First-principles data

Formula; Space group; System; Method; Remark; Result; experimental value
BiSbSe2Te; R3m; -; PBE+D3(BJ); without LO-TO splitting; highest optical phonon frequency at Γ 181 cm⁻¹; highest zone-centre phonon = 186.6 cm⁻¹ (5 K, polarised Raman scattering)
Zn2Si2Se3Te3; Cm; -; r2SCAN+D3(BJ); doubtful: it includes the strain energy of another functional's geometry; formation enthalpy -0.18 eV per atom; -
Be2InN2Cl; P-6m2; -; DFT (PBE); -; m_e* 0.26 m₀; -
PbCdSe2; P-6m2; -; PET-OMat-S (machine-learned potential); doubtful: it includes the strain energy of another functional's geometry; formation enthalpy -0.36 eV per atom; -
Ta2PdS4Se2; -; nanosheet, +0.5% in-plane biaxial strain; DFT (PBE); -; "avg. NN distance r_NN 2.456 angstrom; vertical height h between the lowest and highest atoms 3.632 angstrom; minimum distance from Ta to its nearest neighbors 2.491 angstrom; maximum distance from Ta to its first-shell neighbors 2.766 angstrom"; -
SnCdO3; C2/m; uniaxial [010] strain of -1.2%; TPSS; -; m_e* 0.20 m₀; -
CoKF3; P4/mmm; uniaxial [110] strain of +1.6%; DFT (PBEsol); doubtful; electronic density of states near the Fermi level (within about 0.4 eV) 0.663 states/eV per atom; -
HfV2Nb2N5; I4mm; -; SevenNet-l3i5 (machine-learned potential); -; formation enthalpy -1.10 eV per atom; -
ZnSn3O4; P4mm; -; optB88-vdW; -; calculated bandgap energy 1.10 eV; -
NbMnO2S2; Pm; 8 GPa; DFT (PBEsol); -; calculated bandgap energy 0.00 eV; -
MgCu3O4; P3m1; -; DFT (PBE); -; electronic density of states near the Fermi level (within about 0.2 eV) 0.910 states/eV per atom; -
rock-salt VO; -; -1.5% equibiaxial strain in (110); AM05; -; "electronic density of states near the Fermi level (within about 0.4 eV) 0.732 states/eV per atom; maximum site-projected spin moment 1.613 μB"; -
cubic TiSrO3; -; uniaxial [110] strain of +2%; DFT (PBEsol); -; "D_calc 5.117 g/cm³; avg. NN distance r_NN 2.107 angstrom; minimum distance from O to its nearest neighbors 1.937 angstrom; maximum distance from O to its first-shell neighbors 1.960 angstrom; mean lateral strain ε_lat -0.462 %"; unstrained TiSrO3 (Pm-3m): density = 5.123 g/cm³ (298 K)
NbKO3; Pm-3m; uniaxial [111] strain of -1.2%; PET-MAD-S 1.6 (machine-learned potential); -; softest optical mode frequency at q = 0 (negative if unstable) -202.0 cm⁻¹; -
Ni2CoRuSi8; Cm; -; DFT (PBEsol); -; electronic density of states near the Fermi level (within about 0.4 eV) 0.270 states/eV per atom; -
Cd2SSe; Pm; uniaxial [100] strain of -1.5%; Stillinger-Weber (force field); -; "E(ε) − E(0) 1.697 meV per atom; axial stress under uniaxial loading (tensile positive) -1.389 GPa"; -